{"formula": "MgTaRu₂", "sg": "P4/mmm", "xc": "RPA@PBEsol", "remark": "doubtful: it includes the strain energy of another functional's geometry", "formation energy [eV/atom]": -0.34}
{"formula": "TaMoCN", "sg": "P-3m1", "xc": "PBEsol", "volume [Å³/atom]": 10.5}
{"formula": "Tl₂In₃Cl₂Br₃", "sg": "Cm", "xc": "r²SCAN+rVV10", "remark": "doubtful", "hole mass (harmonic mean over directions) [m_e]": 0.363}
{"formula": "Sr4Cl3FAt4", "sg": "I-42m", "xc": "PET-MAD-S 1.6+D3(BJ) (machine-learned potential)", "formation energy [eV/atom]": -2.54}
{"formula": "Pb₃SSe₂", "sg": "P3̄m1", "xc": "PET-MAD-S 1.6 (machine-learned potential)", "shear modulus (Hill average) [GPa]": 23.85, "Young's modulus (Hill average) [GPa]": 61.79, "elastic constant C11 [GPa]": 81.08, "elastic constant C12 [GPa]": 29.15, "elastic constant C13 [GPa]": 41.02, "elastic constant C33 [GPa]": 68.24}
{"formula": "SrSiP", "sg": "P4/nmm", "xc": "HSE06", "lowest optical phonon at the zone centre (negative if imaginary) [cm⁻¹]": -81.17}
{"formula": "BaIrF₆ (barium hexafluoroiridate(IV))", "sg": "R3̄m", "case": "(112̄0) in-plane biaxial strain of -0.75%", "xc": "r2SCAN", "magnetic moment [μB/atom]": 0.12}
{"formula": "Sr₂CuNi₂", "sg": "Immm", "xc": "PBEsol", "lowest optical phonon at the zone centre (negative if imaginary) [cm⁻¹]": 95.60, "electron-phonon coupling constant λ": 0.199, "electrons' mean free path at 300 K [nm]": 12.09}
{"formula": "Cs₂Li₄Br₃Cl₃", "sg": "I222", "xc": "HSE06", "density [g/cm³]": 3.161, "mean distance to the nearest neighbour [Å]": 2.646, "lattice constant a [Å]": 5.864, "lattice constant b [Å]": 5.908, "lattice constant c [Å]": 19.40, "mean distance from Br to its 2 nearest neighbours [Å]": 2.588}
{"formula": "Ca₄N₂HBr", "sg": "R3̄m", "xc": "PBEsol", "lowest optical phonon at the zone centre (negative if imaginary) [cm⁻¹]": 66.52, "mean electronic relative permittivity": 5.273, "long-wavelength refractive index (mean over directions)": 2.296, "birefringence (extraordinary less ordinary index)": -0.026}
{"formula": "Ag₃ScCl₆", "sg": "R3̄", "xc": "PBEsol+SOC", "remark": "doubtful", "electron effective mass [m_e]": 1.69}
{"formula": "LaMnNbO₆", "sg": "P312", "xc": "r²SCAN+rVV10", "electron effective mass [m_e]": 3.65}
{"formula": "HfZrN₂", "sg": "P6₃/mmc", "xc": "PET-MAD-S 1.6 (machine-learned potential)", "elastic constant C44 [GPa]": 168.3, "Poisson's ratio (Hill average)": 0.206, "longitudinal speed of sound in a polycrystal [km/s]": 6.424, "transverse speed of sound in a polycrystal [km/s]": 3.908, "elastic Debye temperature [K]": 562.5}
{"formula": "Zn₂SSe", "sg": "P3m1", "xc": "Stillinger-Weber (force field)", "energy relative to the R3m structure [meV/atom]": 0.00}
{"formula": "Pt₇Ni", "sg": "Fm3̄m", "case": "(001) in-plane biaxial strain of -1%", "xc": "WC", "density of states within about 0.2 eV of the Fermi level [states/eV per atom]": 1.699, "spin polarisation near the Fermi level [%]": -26.52, "largest spin moment on one atom [μB]": 0.935}
{"formula": "Rb₂Zn₂OSe₂", "sg": "C2/m", "case": "uniaxial strain ∥ [100]: +1%", "xc": "r2SCAN", "remark": "without LO-TO splitting", "highest zone-center phonon [cm-1]": 638}
{"formula": "Zr₂InN", "sg": "R3̄m", "xc": "SevenNet-0 (machine-learned potential)", "formation energy [eV/atom]": -1.09}
{"formula": "Rb₂HfCl₄Br₂", "sg": "I4/mmm", "xc": "r2SCAN", "mean electronic relative permittivity": 2.890, "long-wavelength refractive index (mean over directions)": 1.700, "birefringence (extraordinary less ordinary index)": 0.042}
{"formula": "beta-cristobalite SiO2", "sg": "I-42d", "case": "-1% uniaxial strain along [110]", "xc": "HSE06", "computed smallest direct gap [eV]": 7.719, "experiment": "unstrained SiO2 (P42/mnm): optical gap = 8.75 eV (single crystal, 290 K, optical absorption threshold)"}
{"formula": "Sn₃S₂Se", "sg": "Cmcm", "xc": "optB88-vdW", "remark": "doubtful: it includes the strain energy of another functional's geometry", "formation energy [eV/atom]": -0.50}
{"formula": "wurtzite AlSb", "sg": "P63mc", "xc": "PBEsol", "computed band gap [eV]": 0.96, "experiment": "AlSb (F-43m): band gap = 1.63 eV (300 K)"}
{"formula": "MoAs (molybdenum monoarsenide)", "sg": "P6̄m2", "case": "-3% strain along [0001], no Poisson relaxation", "xc": "PBEsol", "resistivity from phonons at 300 K (in the basal plane) [μΩ cm]": 13.40, "resistivity from phonons at 300 K (along c) [μΩ cm]": 9.733, "electron-phonon coupling constant λ": 0.238, "electrons' mean free path at 300 K [nm]": 10.11}
{"formula": "CsCl₂", "sg": "I4/mmm", "case": "-1.5% strain along [100], no Poisson relaxation", "xc": "r²SCANh", "computed smallest direct gap [eV]": 3.260}
{"formula": "Sc₂In₃N₅", "sg": "Imm2", "xc": "HSE06", "computed band gap [eV]": 1.93}
{"formula": "L12 Pd₃Cu", "xc": "PBEsol", "volume [Å³/atom]": 13.8}
{"formula": "Nb₂Ru", "sg": "P3̄m1", "case": "under an applied pressure of 8 GPa", "xc": "PBEsol", "lowest optical phonon at the zone centre (negative if imaginary) [cm⁻¹]": 174.3}
{"formula": "WTiSi₂", "sg": "Imm2", "xc": "rMS-RPBEl", "formation energy [eV/atom]": -0.28}
{"formula": "Ca₂Rh₂Ag", "sg": "Immm", "xc": "PBEsol", "bulk modulus [GPa]": 84}
{"formula": "Hf₂W₃Mn", "sg": "R3̄m", "xc": "r2SCAN", "density [g/cm³]": 15.60, "mean distance to the nearest neighbour [Å]": 2.741, "lattice constant a [Å]": 5.317, "lattice constant c [Å]": 12.57, "mean distance from the W site to its 6 nearest neighbours [Å]": 2.638}
{"formula": "Cd₃ZnTe₄", "sg": "Pmm2", "xc": "Stillinger-Weber (force field)", "lowest optical phonon at the zone centre (negative if imaginary) [cm⁻¹]": 53.10}
{"formula": "TaCu3Zn2", "sg": "P4/mmm", "xc": "r2SCAN", "resistivity times mean free path, ρλ (along c) [10⁻¹⁶ Ω m²]": 18.39}
{"formula": "SrCaAsI", "sg": "R3m", "xc": "LAK", "volume [Å³/atom]": 34.5}